Simulation summary

Compound	Space group	System	Functional	Remark	Cell volume per atom [Å3/atom]	measured
Ag2Ga2SeSTe2	C2	+0.5% biaxial strain in the (001) plane	MACE-MPA-0 (machine-learned potential)	-	27.8	-
Pd9InSb2 (palladium indium antimonide)	P-3m1	-	r2SCAN	-	16.1	-
intermetallic HfCuZn4	P6/mmm	-	PBEsol	-	14.6	-
BaKAuF6 (barium potassium gold fluoride)	C2	-	PBEsol	doubtful: it relaxed to a cell whose proportions differ from the given one's by over 8%	19.0	-
tellurobismuthite (Bi2Te3)	-	-	r2SCAN+D4	-	35.3	volume 33.95 Å³/atom (diffraction)
CdZnSn2As4	I-4	-	PBEsol	-	26.4	-
2H delafossite AuAlO2	-	-	PBEsol	-	11.1	-
intermetallic HfAu	P4/nmm	-	rSCAN	-	19.2	-